Computed values

[r2SCAN+D3(BJ)] lanthanum hexaboride (Pm-3m), at a pressure of 7.5 GPa: mean atomic volume = 10 Å^3/atom; vs measured: LaB6 (Pm-3m) at ambient pressure: volume = 10.26 Å³/atom (diffraction)
[LDA] CaMgTe4 (P21/c) (remark: doubtful): CBM effective mass = 1.07 m_e
[PBEsol] Fe2GaN (P21), +2% isotropic strain within the (010) plane: a = 4.449 Å, unit-cell edge length b = 4.570 Å, cell parameter along the c axis = 4.477 Å, ρ = 7.650 g/cm³, average nearest-neighbour interatomic distance = 1.938 Å, minimum first-shell distance around Ga = 2.191 Å
[PW91] Zr4Nb2CN5 (P-3m1) (remark: doubtful: it includes the strain energy of another functional's geometry): formation enthalpy = -1.6 eV atom⁻¹
[PBE] zirconium(III) nitride (P63/mmc), -1.5% isotropic strain within the (0001) plane (remark: without LO-TO splitting): maximum zone-center phonon frequency (no LO-TO splitting) = 620 cm^-1
[PBE] rock salt mercury(II) sulfide, at a pressure of 2 GPa: mean density of states in a window of roughly ±0.2 eV centred on EF = 0.433 states/eV per atom, mean Fermi velocity ⟨vF⟩ = 5.253 10⁵ m/s
[LAK] tausonite (strontium titanium trioxide) (remark: doubtful): harmonic mean of the directional hole effective masses = 1.192 m_e
[BLYP] La2YAlO6 (P4/mmm) (remark: doubtful: it includes the strain energy of another functional's geometry): formation enthalpy = -3.3 eV atom⁻¹
[HSE06] HfSnSSe3, nanosheet, -1.5% equibiaxial in-plane strain (remark: doubtful: the run may have ended in a false, metastable or unconverged electronic or spin state): workfunction = 6.1 eV
[PBEsol] tetragonal hafnium(IV) oxide (remark: without LO-TO splitting): maximum zone-center phonon frequency (no LO-TO splitting) = 663 cm^-1; vs measured: HfO2 (monoclinic, P21/c): highest zone-centre phonon = 774 cm⁻¹ (highest Raman-active mode, Raman spectroscopy)
[WC] KLaSn2O6 (P4/mmm): formation enthalpy = -2.2 eV atom⁻¹
[PBEsol] aluminium antimonide (Immm): formation enthalpy = 0.1 eV atom⁻¹; vs measured: AlSb (sphalerite, F-43m): formation enthalpy = -12.44 kcal/mol (298 K, extrapolated from 800 K with constant ΔCp, solid-electrolyte emf)
[WC] HfNbTi2O8 (Cmm2), +4.5% shear, axes [100] and [001]: maximum spin magnetic moment on a single atom = 0.212 Bohr magnetons
[r2SCAN] Li2Mn3GaO8 (P2/c): maximum spin magnetic moment on a single atom = 3.770 Bohr magnetons
[GFN1-xTB (tight binding)] AlB4N5 (R3m), -1% biaxial strain in the (10-10) plane: harmonic mean of the directional hole effective masses = 2.785 m_e, strain energy Es = 3.098 meV per atom, mean biaxial stress (tension positive) = -7.263 GPa
[PBEsol] Ge2Si3C3Sn2 (R3m), -2% biaxial strain in the (0001) plane: mean atomic volume = 16 Å^3/atom
[Tersoff (force field)] wurtzite beryllium monoxide (P63mc), -3% uniaxial strain parallel to [0001]: strain energy Es = 10.43 meV per atom, uniaxial tensile stress (negative in compression) = -15.13 GPa
[PBEsol] Cs2NiO2 (I4/mmm), in the unit cell of Rb2NiO2: average nearest-neighbour interatomic distance = 2.153 Å, mean bond length between the Cs site and its 5 nearest neighbours = 2.920 Å
[PET-OMAD-S (machine-learned potential)] Sn2Si3 (Imm2), +0.75% shear, axes [100] and [001]: strain energy Es = 0.173 meV per atom, stress in shear = 0.283 GPa
[HSE06@PBE] trilithium bismuthide (P63/mmc), +2.4% strain along the [11-20] axis, no transverse cell relaxation: calculated smallest direct gap = 1.446 eV
[PBEsol] Fe3NiB2 (Cmcm): mean atomic volume = 9 Å^3/atom
[PBE] Ge3Sn2Se2Te3 (I4mm), at a pressure of 2 GPa: a = 4.234 Å, cell parameter along the c axis = 30.39 Å, ρ = 6.072 g/cm³, average nearest-neighbour interatomic distance = 2.808 Å, mean bond length between the Ge site and its 6 nearest neighbours = 3.007 Å
[PBEsol] Tl2InBr3 (Cmmm): mean atomic volume = 30 Å^3/atom
[PBEsol] barium silicide (P6/mmm) (remark: without LO-TO splitting): maximum zone-center phonon frequency (no LO-TO splitting) = 438 cm^-1; vs measured: BaSi2 (orthorhombic, Pnma): highest zone-centre phonon = 486 cm⁻¹ (film, Raman microscopy)
[PW91] magnesium monosulfide (P63mc): CBM effective mass = 0.25 m_e
[r2SCAN] yttrium monoaluminate (R32), biaxially strained by +2% in the (0001) plane, cell otherwise fixed: strain energy Es = 12.78 meV per atom, mean biaxial stress (tension positive) = 9.064 GPa
[PET-MAD-S 1.6 (machine-learned potential)] zinc selenogallate (Ama2), +1% isotropic strain within the (001) plane: mean atomic volume = 25 Å^3/atom
[MACE-MPA-0 (machine-learned potential)] elemental silicon (Ia-3): Hill-averaged shear modulus GH = 50.00 GPa, VRH-averaged elastic modulus E = 120.1 GPa, ΔE vs. the cubic diamond phase = 139.6 meV per atom, VRH Poisson's ratio = 0.201, Vickers hardness (empirical model) = 7.550 GPa, isotropic aggregate VP = 7.261 km/s; vs measured: Si (Fd-3m): shear modulus = 66.5 GPa, Poisson's ratio = 0.27 (298 K), Vickers hardness = 12 GPa, longitudinal speed of sound = 8429 m/s; Si (phase not stated): Young's modulus = 160 GPa (membrane material)
[PBE] silicon(IV) oxide (P6222), biaxially strained by +1.5% in the (10-10) plane, cell otherwise fixed: CBM effective mass = 0.52 m_e; vs measured: SiO2 (amorphous): electron mass = 0.5 m_e (film, tunnelling effective mass, thermally grown thin oxide, Fowler-Nordheim tunnelling)
[PBE] Y2O3 (R-3m): mean atomic volume = 26 Å^3/atom; vs measured: Y2O3 (Ia-3): volume = 14.87 Å³/atom (diffraction)
[PBEsol] ZrSi3C2Ge2 (P3m1): formation enthalpy = 0.2 eV atom⁻¹
[PBEsol] CdMg4S5 (R3m): CBM effective mass = 0.24 m_e